Simulation summary

Crystal & Space group & Theory & Cell volume per atom [Å³/atom] & lab value \\
\hline
L12 TaCo3 & Pm-3m & DFT (r2SCAN) & 11.8 & volume = 12.36 Å³/atom (diffraction) \\
Mg2Ba2GeN4 & No. 72 & DFT (r2SCAN) & 15.7 & - \\
KNO & No. 12 & DFT (r2SCAN) & 15.6 & - \\
Be2RhZr & No. 225 & DFT (r2SCAN) & 12.8 & - \\
Zn3SiO5 & No. 1 & hybrid DFT (HSE06) & 12.6 & - \\
NiBa2LiN2 & No. 47 & DFT (r2SCAN) & 19.7 & - \\
In5CaN2 & No. 164 & r2SCAN+rVV10 & 19.6 & - \\
Sr2B2O5 & No. 15 & DFT (r2SCAN) & 10.6 & Sr2B2O5 (P21/c): volume = 13.56 Å³/atom (diffraction) \\
MgPt2Zn & I4/mmm & DFT (r2SCAN) & 14.7 & - \\
SnNb4HfC4 & No. 160 & DFT (r2SCAN) & 13.3 & - \\
CuTiTe2 & P3m1 & DFT (r2SCAN) & 24.5 & - \\
SnKN & No. 186 & r2SCAN+rVV10 & 20.1 & - \\
La2Ga2P & R-3m & r2SCAN+rVV10 & 25.2 & - \\
Hg3PtBa4 & No. 229 & r2SCAN+rVV10 & 32.6 & - \\
glaserite-type V2LuK3O8 & - & DFT (r2SCAN) & 15.9 & volume = 16.07 Å³/atom (293 K, diffraction) \\
PtP2H2 & No. 14 & r2SCAN+rVV10 & 13.6 & - \\
WOBr3 & No. 71 & r2SCAN+rVV10 & 25.2 & - \\
Ir2TiMg & No. 225 & DFT (r2SCAN) & 14.6 & - \\
KSCl5 & C2 & DFT (r2SCAN) & 26.6 & - \\
AlNi4La & No. 65 & DFT (r2SCAN) & 14.6 & - \\
SnRh2Li & No. 225 & DFT (r2SCAN) & 14.5 & - \\
In2PdNa & No. 123 & r2SCAN+rVV10 & 19.9 & - \\
In2PbK2O6 & No. 12 & DFT (r2SCAN) & 16.1 & - \\
Sc2YI4Br2 & No. 164 & r2SCAN+rVV10 & 31.6 & - \\